Compound	Symmetry	System	Functional	Remark	Result	experimental value
Gd3ZrO	P-4m2	-	r2SCAN+SOC	-	N(E) within ~0.4 eV of E_F 0.890 states/eV per atom; largest on-site spin moment 6.930 μB; max. abs. orbital moment on a single atom 0.014 μB	-
Ba₂ZnP₂	Ibam	-	r2SCAN	-	frequency of the highest optical mode at Γ in the computed cell 271.3 cm^-1	-
SnSi7	Cm	+1.6% biaxial strain in the (001) plane	PBEsol	doubtful: the gap is so narrow that the bands may be crossed or inverted	calculated E_g^dir 0.432 eV	-
CsCuTe	P6₃/mmc	-	r2SCAN	doubtful	electron band mass 0.44 m_e	-
TaRu	Pmmn	on the lattice of MoRu	PBEsol	-	average nearest-neighbor distance ⟨d_NN⟩ 2.583 Å; mean bond length between the Ta site and its 12 nearest neighbours 2.744 Å	-
InAuZrCl₆	P3m1	-	SevenNet-l3i5 (machine-learned potential)	doubtful: it relaxed to a cell whose proportions differ from the given one's by over 8%	volume per atom 39 A^3/atom	-
MgIr₂In	P4/mmm	-	PBEsol	-	Debye characteristic temperature from elastic data 334.8 K	-
Ti₂ZrS₅Se	P3m1	-	optB88-vdW	-	N(E) within ~0.2 eV of E_F 0.167 states/eV per atom	-
hexagonal diamond Si	-	+1% uniaxial strain along [0001]	PBEsol	-	calculated E_g^dir 1.057 eV	unstrained Si (Fd-3m): smallest direct gap 3.5 eV (approximate value)
zinc-blende AlAs	-	-3% uniaxial strain along [110]	GFN1-xTB (tight binding)	-	E(ε) − E(0) 5.110 meV/atom; applied uniaxial stress (σ > 0 for tension) -2.583 GPa	-
RbLaPbF₆	P3	-	r2SCAN+rVV10	-	formation energy from the elements -3.6 eV/atom	-
Co5As	Cmmm	-	PBEsol+DMFT	-	largest paramagnetic-state d-shell local moment at long times 0.630 μB; max. instantaneous d moment 1.554 μB; mass enhancement m*/m 1.951	-
MoNiSi	Imma	-	HSE06	-	calculated band gap E_g 0.0 eV	-
CuSeO₃	P-1	-	PBEsol+DMFT	not the ground state	largest paramagnetic-state d-shell local moment at long times 0.865 μB; max. instantaneous d moment 0.944 μB	-
Sc2Ti3N4	P-3m1	-	PET-OMAD-S (machine-learned potential)	without LO-TO splitting	maximum zone-center phonon frequency (no LO-TO splitting) 604 cm^-1	-
Li₂ReBr₆	R-3	-	r2SCAN+rVV10	not the ground state	ρ 4.950 g/cm³; average nearest-neighbor distance ⟨d_NN⟩ 2.561 Å; length of lattice vector a 6.553 Å; c 18.39 Å; mean nearest-neighbour (NN) distance of bromine for a coordination number of 3 2.635 Å	-
Mg₄PdAg	P4/mmm	-	r2SCAN	-	formation energy from the elements -0.3 eV/atom	-
Cd4Hg2Se4TeS	Cm	-	r2SCAN	-	mean nearest-neighbour (NN) distance of tellurium for a coordination number of 4 2.794 Å; mean nearest-neighbour (NN) distance of sulfur for a coordination number of 4 2.594 Å	-
rock-salt TaC	Fm-3m	-	OFR2	-	volume per atom 11 A^3/atom	volume 11.04 Å³/atom (diffraction)
NbRu₅Si₄	P4/mmm	-	r2SCAN	-	volume per atom 13 A^3/atom	-
CdHg₄Se₂Te₃	I-4m2	-	PBEsol	-	min. optical phonon freq. at Γ (imag. as negative) 17.89 cm^-1	-
ZrSiC₂	P3m1	at 5 GPa	SOGGA11	-	min. optical phonon freq. at Γ (imag. as negative) 170.1 cm^-1	-
Sn2Pt2S7Te	Cm	+1.8% shear strain between [001] and [010]	HSE06	without LO-TO splitting	maximum zone-center phonon frequency (no LO-TO splitting) 345 cm^-1	-
MgSiN₂	R3m	-	MGGAC	-	calculated band gap E_g 2.6 eV	MgSiN2 (wurtzite-type superstructure, orthorhombic, Pna21): band gap 5.6 eV (powder, X-ray absorption and emission spectroscopy)
Zn3CdO2S2	C2	-	r2SCAN+D3(BJ)	-	electron band mass 0.17 m_e	-
SbNS₂Cl₆	Immm	at 2 GPa	PET-OMat-S+D3(BJ) (machine-learned potential)	without LO-TO splitting	maximum zone-center phonon frequency (no LO-TO splitting) 1505 cm^-1	-
Cd₂Al₂SiGeN₆	P1	-	LMBJ	-	electron band mass 0.33 m_e	-
ordered Na₀.₂₅K₀.₇₅Br	Cmmm	-	MACE-MPA-0 (machine-learned potential)	-	Voigt–Reuss–Hill shear modulus 7.83 GPa; E_VRH 20.15 GPa; frequency of the highest optical mode at Γ in the computed cell 144.5 cm^-1; ν_H 0.287; longitudinal wave velocity of the polycrystalline aggregate 3.108 km/s; transverse wave speed c_T in a polycrystalline solid 1.699 km/s	-
TeO₂	Fdd2	+1% uniaxial strain along [010]	HSEsol	-	calculated band gap E_g 4.4 eV	unstrained TeO2 (P41212): band gap 3.58 eV (powder, 295 K, diffuse reflectance)
Pt	Fm-3m	+2% uniaxial strain along [001]	r2SCAN	-	phonon-limited basal-plane resistivity at 300 K 10.37 μΩ cm; ρ_c (phonon-limited, 300 K) 10.13 μΩ cm; electron-phonon interaction constant lambda 0.691; electronic mean free path ℓ at 300 K 5.005 nm	unstrained Pt (Fm-3m): resistivity 10.6 μΩ cm (wire), resistivity 10.6 μΩ cm (bulk), electron–phonon coupling constant 0.6 (empirical, from tunnelling, Tc and specific heat)
MgCd5S2Te4	P3m1	at 6 GPa	HSE06	-	volume per atom 28 A^3/atom	-
CdIn₂GeAs₄	I-42m	-	PET-OMat-S+D3(BJ) (machine-learned potential)	-	Voigt–Reuss–Hill shear modulus 25.15 GPa; E_VRH 65.49 GPa; C11 78.30 GPa; C12 44.98 GPa; C13 44.48 GPa; C33 72.41 GPa	-